r2SCAN+rVV10 gives KCu2Sb2 in I4/mmm a formation energy from the elements of -0.2 eV atom⁻¹.
r2SCAN gives ordered Ta0.5Nb0.5Cr2 in F-43m, cubic a magnetization M of 0.0 Bohr magnetons per atom.
PBE predicts that spinel Ag2MoO4 has an average volume per atom of 15 Å³ per atom. In experiments on it, the volume is 14.45 Å³/atom (298 K, diffraction).
r2SCAN+U gives AgCoPdCl6 in Cm (remark: the magnetic order is undecided) a maximum magnetic moment on an individual atom of 2.65 μ_B and an E(lowest non-FM order) − E(FM) of 0.0 meV per magnetic atom.